Computed values

crystal	symmetry	system	experimental value	method	average volume per atom [A^3/atom]
Al$_{2}$In$_{2}$P$_{3}$As	R3m	+2% uniaxial strain along [0001]	-	PBEsol	23.7
Al$_{5}$In$_{2}$P$_{4}$As$_{3}$	R3m	-	-	PBEsol	22.8
B5P3AsSb	R3m	-	-	r2SCAN	13.3
Mo2RuAg	P4mm	-	-	PBEsol	15.3
BaAgZn$_{2}$Ga intermetallic	Imm2	at 4 GPa	-	r2SCAN	21.2
AlInPAs	P3m1	-	-	PET-MAD-S 1.6 (machine-learned potential)	24.3
AlRbPH	P6$_{3}$mc	-	-	AM05	21.8
cubic perovskite MoBaO$_{3}$	-	+2.4% biaxial strain in the (001) plane	-	r2SCAN	13.6
In$_{4}$NP$_{2}$As	R3m	-	-	PET-MAD-S 1.6 (machine-learned potential)	23.6
GaB2N2P	I-4m2	at 3 GPa	-	TM	9.4
ordered Na$_{0.5}$K$_{0.5}$Cl	R$\bar{3}$m	-	-	r2SCAN	26.1
Ti$_{2}$Rh intermetallic	I4/mmm	-	-	r2SCAN	15.2
Ba$_{2}$Ag$_{3}$Ga intermetallic	Pmm2	-	-	BEEF-vdW	30.9
As$_{4}$SeS$_{3}$Cl$_{4}$	Cm	-	-	r²SCAN+D3(BJ)	24.7
NaMgP	P-6m2	-	-	r2SCAN	23.8
Al$_{4}$GaAs$_{2}$N$_{3}$	C2	-	-	PBEsol	14.4
ordered Cd$_{0.25}$Zn$_{0.75}$Se	P$\bar{4}$m2	-1.5% biaxial strain in the (110) plane	-	PBEsol+U	23.2
ruthenium zinc aluminum germanide (Ru$_{4}$Zn$_{2}$AlGe)	P4/mmm	-	-	r²SCAN+D3(BJ)-ATM	13.2
zinc metasilicate	R3c	-	ZnSiO3 (C2/c): volume = 11.05 Å³/atom (diffraction)	r²SCANh	8.3
strontium phosphide (SrP)	P$\bar{6}$m2	-	SrP (P-62m): volume = 28.14 Å³/atom (diffraction)	OFR2	28.0
Ge$_{2}$Si$_{2}$C	R3m	+2.4% biaxial strain in the (0001) plane	-	LDA	16.8
WPd$_{3}$ intermetallic	I4/mmm	+1% uniaxial strain along [110]	-	HSE06	14.7
barium magnesium oxide (BaMg$_{2}$O$_{3}$)	Immm	-	-	HSE06	13.1
zirconium tungsten nitride (ZrWN$_{2}$)	P$\bar{6}$	-	-	optB86b-vdW	11.7
zirconium tantalum carbide (ZrTaC$_{2}$)	P4mm	-	-	PET-OMAD-S (machine-learned potential)	11.7
In$_{2}$Al$_{2}$PAsSb$_{2}$	Fmm2	-	-	HSE06	27.9
Al$_{2}$SSe$_{2}$	Imm2	-	-	PBEsol	23.7
Cs4Cu3Ag	Pmm2	-	-	BEEF-vdW	44.6
AlLaSb$_{2}$S$_{6}$	R3m	-	-	rVV10	24.7
Cs2Au6Se3S	Cm	-	-	r2SCAN	31.2
TiNb2	Cmcm	-	-	PBEsol	17.1
ReRu$_{2}$ intermetallic	P6$_{3}$/mmc	-	-	PBEsol	13.7